Calculated properties

1. perovskite BaZrS3 [Pnma], +3% biaxial strain in the (010) plane, other dimensions held: PBE0@PBE calculated E_gap 2.8 eV; vs experiment: unstrained BaZrS3 (perovskite, Pnma): band gap = 1.73 eV (direct, UV-Vis and photoluminescence)
2. Ta2Nb2AsP3 [Pmm2, orthorhombic], -1.2% uniaxial strain along [100]: PET-OMat-S (machine-learned potential) volume per atom 16 Å3/atom
3. TiCoCu2 intermetallic [Pmmm, orthorhombic]: PW91 net magnetic moment μ 0.1 μ_B/atom
4. CuAlSiSe4 [Aem2, orthorhombic]: PBE ΔHf -0.4 eV per atom
5. strontium ruthenium tantalum oxide (Sr2RuTaO6) [P4/mmm, tetragonal]: HSE03 net magnetic moment μ 0.1 μ_B/atom
6. yttrium gallium aluminum nitride (YGaAl2N4) [Cm, monoclinic], on the lattice of InGaAl2N4: PBEsol (remark: without LO-TO splitting) ω_max(Γ) 758 cm-1
7. Pb2TeS [R-3m], -1% uniaxial strain along [11-20]: mBJ calculated E_gap 0.9 eV
8. hafnium zirconium titanium oxide (HfZrTi2O8) [Pmm2, orthorhombic]: r2SCAN (remark: doubtful: it includes the strain energy of another functional's geometry) ΔHf -3.5 eV per atom
9. θ-Al2O3 [C2/m], -3% biaxial strain in the (001) plane: r2SCAN hole eff. mass (directional harmonic avg.) 3.817 m₀, E(ε) − E(0) 22.37 meV atom⁻¹, mean biaxial stress (tension positive) -12.31 GPa
10. Au2Ni3Sn2 intermetallic [C2/m, monoclinic]: revPBE (remark: doubtful: it includes the strain energy of another functional's geometry) ΔHf 0.1 eV per atom
11. tantalum palladium sulfide (Ta2PdS6), ultrathin sheet, +1.5% biaxial strain in its plane: WC electronic DOS in a window of about ±0.2 eV centered on the Fermi energy 0.144 states/eV per atom
12. magnesium zinc oxide (Mg2ZnO3) [Immm, orthorhombic], +4.5% biaxial strain in the (001) plane, other dimensions held: PBEsol wavenumber of the lowest-lying optical phonon at the Brillouin zone centre (negative if imaginary) 134.3 cm-1, average electronic part of the relative permittivity 4.003, zero-frequency electronic refractive index (directional average) 2.001
13. B2 RuAl: PBE ΔHf -0.6 eV per atom; vs experiment: formation enthalpy = -120 kJ/mol
14. tungsten chromium oxide (WCrO6) [P4/mmm, tetragonal]: MACE-MPA-0 (machine-learned potential) modulus of rigidity (Hill average) 86.86 GPa, modulus of elasticity (Hill average) 214.9 GPa, elastic stiffness c11 420.3 GPa, elastic stiffness c12 28.55 GPa, elastic stiffness c13 6.41 GPa, elastic stiffness c33 318.5 GPa
15. GeSb2Se2Te2, ultrathin sheet: LAK (remark: doubtful) ionization energy 5.7 eV
16. calcium yttrium manganese oxide (Ca2YMn3O8) [P4/mmm, tetragonal]: PBE+U lattice constant a 3.848 Å, lattice parameter c 11.77 Å
17. Mg2Ni3P [R-3m], +1% uniaxial strain along [0001]: PBEsol electronic DOS in a window of about ±0.2 eV centered on the Fermi energy 0.500 states/eV per atom, E(ε) − E(0) 0.936 meV atom⁻¹, uniaxial stress σ (positive in tension) 2.474 GPa
18. SbTaS4 [Cm, monoclinic], at 4.5 GPa: vdW-DF-cx electronic DOS in a window of about ±0.2 eV centered on the Fermi energy 0.267 states/eV per atom
19. ZnCNi3 [Pm-3m, cubic], +3% biaxial strain in the (001) plane: PBE electronic DOS in a window of about ±0.2 eV centered on the Fermi energy 0.831 states/eV per atom, E(ε) − E(0) 20.02 meV atom⁻¹
20. rock-salt PbTe [Fm-3m], +1.2% uniaxial strain along [001]: PBEsol (remark: without LO-TO splitting) ω_max(Γ) 45 cm-1; vs experiment: unstrained PbTe (rock salt, Fm-3m): highest zone-centre phonon = 18 cm⁻¹ (5 K, optical spectroscopy)
21. scandium gallium nitride (ScGaN2) [P2/m, monoclinic], on the lattice of ScInN2: PBEsol effective mass of electrons 0.52 m₀
22. HfNiSi [F-43m]: optB86b-vdW volume per atom 16 Å3/atom
23. ZrNbFe2 [Amm2]: BLYP ΔHf -0.1 eV per atom
24. cubic antiperovskite Ca3NBi: PBE wavenumber of the lowest-lying optical phonon at the Brillouin zone centre (negative if imaginary) 95.64 cm-1